Computed values

compound, space group, functional, mean atomic volume [Å^3/atom], experiment
tetragonal Nb₂Ru₃Cd, P4/mmm, r2SCAN, 16.1, -
triclinic CdP₄O₁₁, P-1, r2SCAN+rVV10, 13.1, -
orthorhombic Mg₃TcN₄, Pmn2₁, r2SCAN, 12.8, -
rhombohedral Li₈In₃, R-3m, r2SCAN+rVV10, 18.2, -
rhombohedral MgFe₂PdO₆, R3, HSE06, 10.2, -
2H-CuScO2, P63/mmc, r2SCANh, 12.7, "volume 12.78 Å³/atom (11 K, diffraction)"
orthorhombic Al₅Sb₃Te₃, Pmm2, r2SCAN+rVV10, 30.6, -
Mg2GeO4, Fd-3m, r2SCAN, 10.0, volume 10.01 Å³/atom (diffraction)